DFT results

Mg2Al (Cmcm, #63)
functional: revTPSS
E_form: 0.04 eV/atom

PdAu2AgIn2 (R3m, #160)
functional: r²SCAN
computed energy gap: 0.00 eV

zinc selenate (I4_1/a, #88), uniaxial strain ∥ [100]: +0.75%
functional: rev-vdW-DF2
onset energy of strong light absorption (abs. coeff. 10/μm): 3.492 eV
reflectance at 589 nm: 14.00 %
real refractive index (589 nm): 2.196
absorption index k at 589 nm: 0.000
real refractive index (193 nm): 2.122
absorption index k at 193 nm: 0.530

ordered Ti2GaSn2.5Ge0.5 (Cm, #8)
functional: GGA-PBEsol
near-Fermi-level density of states (DOS, window half-width ≈ 0.4 eV): 0.432 states/eV per atom

NbCu2 (Immm, #71)
functional: GGA-PBEsol
remark: doubtful
near-Fermi-level density of states (DOS, window half-width ≈ 0.2 eV): 0.546 states/eV per atom
average band velocity magnitude at EF: 3.972 10⁵ m/s

Ta6C (P-31m, #162)
functional: HSE
computed energy gap: 0.00 eV

Li8Cu (I4/mmm, #139)
functional: PET-OMat-S (machine-learned potential)
V/N: 17.5 Å^3/atom

Fe6Co3PdNi2 (P4/mmm)
functional: SevenNet-0 (machine-learned potential)
polycrystalline shear modulus in the Voigt-Reuss-Hill approximation: 44.39 GPa
VRH Young's modulus: 118.6 GPa
elastic stiffness coefficient c11: 185.6 GPa
elastic stiffness coefficient c12: 43.38 GPa
elastic stiffness coefficient c13: 125.3 GPa
elastic stiffness coefficient c33: 193.1 GPa

HfPtS3Te (P3m1), +4.5% uniaxial strain along [0001], other dimensions held
functional: r2SCAN+rVV10
median photon energy of the optical transitions: 3.125 eV
energy relative to the unstrained structure: 3.422 meV atom⁻¹
tension-positive uniaxial stress: 1.030 GPa

Ag2CdCl4 (C2/m)
functional: MACE-MPA-0 (machine-learned potential)
E_form: -0.83 eV/atom

BaCrS2 (P4/nmm), -1.5% biaxial strain in the (001) plane
functional: TM
net magnetic moment μ: 0.99 μ_B/atom

orthorhombic palladium monogermanide
functional: HSE
computed energy gap: 0.00 eV

Mn2Co3Al (Cmmm)
functional: PET-OMat-S (machine-learned potential)
V/N: 11.5 Å^3/atom

CoPt3 (P4/nmm), on the lattice of CoMn3
functional: r2SCAN+rVV10
net magnetic moment μ: 0.45 μ_B/atom
expt.: unstrained Co0.25Pt0.75 (Pm-3m): saturation moment per atom = 0.61 μB

Cd3Pb4S3Se4 (R3m, #160), in the unit cell of Mg3Pb4S3Se4
functional: HSE
computed minimum vertical band gap: 1.198 eV

Ga4Al3P3Sb4 (R3m, #160), (0001)-plane biaxial strain: +0.8%
functional: r²SCAN
cell parameter a: 4.181 angstrom
cell parameter along the c axis: 70.95 angstrom
crystallographic density Dx: 4.359 g/cm3
⟨dNN⟩: 2.481 angstrom
minimum distance from Sb to its nearest neighbors: 2.598 angstrom
maximum distance from Sb to its first-shell neighbors: 2.674 angstrom

RuNi3Al4 (P4/mmm, #123)
functional: LDA
near-Fermi-level density of states (DOS, window half-width ≈ 0.2 eV): 0.357 states/eV per atom

Cd3Hg2ZnS6 (P3m1, #156)
functional: r²SCAN
elastic stiffness coefficient c33: 105.1 GPa
elastic stiffness coefficient c44: 14.80 GPa
Poisson's ratio νH in the Hill approximation: 0.372
aggregate compressional wave velocity VP: 3.880 km s⁻¹
speed of sound (shear waves, polycrystal): 1.750 km s⁻¹
Debye temperature ΘD from the average sound velocity: 201.8 K

CrFeSi2 (Fm-3m, #225)
functional: PBEsol+DMFT
computed energy gap: 0.00 eV

TaWS2Se2, 2D sheet
functional: MS2
near-Fermi-level density of states (DOS, window half-width ≈ 0.2 eV): 0.487 states/eV per atom

rock-salt ZnO (Fm-3m), -1% uniaxial strain along [111]
functional: HSEsol
computed energy gap: 2.65 eV
expt.: unstrained ZnO (P63mc): band gap = 3.37 eV (powder, 10 K, photoluminescence)

UCu2P2O10 (C2/m), +2% biaxial strain in the (010) plane
functional: HSE
net magnetic moment μ: 0.00 μ_B/atom

VCr4Mo2 (R-3m)
functional: r²SCAN
E_form: 0.16 eV/atom

InBiV2O8 (I-4, #82)
functional: mBJ
conduction-band effective mass: 1.96 m_e